Stillinger-Weber (force field) run on 4H-SZn, under biaxial strain of -0.8% in the (0001) plane finished: V/N = 19.6 Å^3/atom; vs observed: unstrained SZn (4-layer polytype, P63mc): volume = 19.81 Å³/atom (diffraction)
r²SCAN run on ordered Hf0.5Zr0.5 (P-6m2) finished: B_0 = 103 GPa
WC run on CoNiRu2 (Pmmm) finished: D(E) averaged from about 0.2 eV below to about 0.2 eV above E_F = 1.306 states/eV per atom, average band velocity magnitude at E_F = 3.370 10⁵ m/s, spin polarisation near the Fermi level = -5.23 %, highest spin moment of any atom = 1.014 μB
rVV10 run on InBSb2 (P3m1) finished: computed band-gap energy = 0.00 eV